Calculations on iron monoaluminide (Imma) (external pressure of 2 GPa) with GGA-PBEsol yield a lowest optical phonon frequency at Γ (imaginary shown as negative) of 178.6 1/cm. Experimentally, GaAs (P63mc) has a highest zone-centre phonon of 267 cm⁻¹ (nanostructure, Raman scattering at room temperature). With r²SCAN, we obtain for wurtzite gallium arsenide (+4.5% shear, axes [0001] and [11-20]) (remark: without LO-TO splitting) an ω_max(Γ) of 267 1/cm. With PBEsol+DMFT, we obtain for TaRu2Sb (P4/mmm) a calculated bandgap of 0.0 eV. Calculations on In3NAs2 (P3m1) (+2% biaxial strain in the (10-10) plane) with SCAN yield a DOS near EF (about ±0.2 eV) of 0.116 states/eV per atom. With HSE12s, we obtain for Ir3InAl2 (P4/mmm) (same cell size and shape as Ni3InAl2) a calculated bandgap of 0.0 eV. With HSE, we obtain for HfTiPd2W2 (Imm2) a DOS near EF (about ±0.2 eV) of 0.526 states/eV per atom. Calculations on Ba2MgCrO6 (I4/mmm) (same cell size and shape as Sr2MgCrO6) with r²SCAN yield a calculated minimum vertical band gap of 0.836 eV. When SnS2 (CdI2 type (C6), P-3m1) is measured, the smallest direct gap is 2.88 eV (direct transition, optical absorption). Calculations on tin disulfide (P42/nmc) with HSE06+D3(BJ) yield a calculated minimum vertical band gap of 2.144 eV. With HSE, we obtain for BaLaZnNbO6 (P1) a volume per atom of 13 Å³ per atom. With HSE, we obtain for CuGaW2O6 (R3) (+0.8% biaxial strain in the (0001) plane) a calculated bandgap of 0.0 eV. With HSE, we obtain for NbIrSi (F-43m) an electron band mass of 0.24 mₑ. With r²SCAN, we obtain for Mg3Sr (Fm-3m) a bulk elastic modulus of 29 GPa.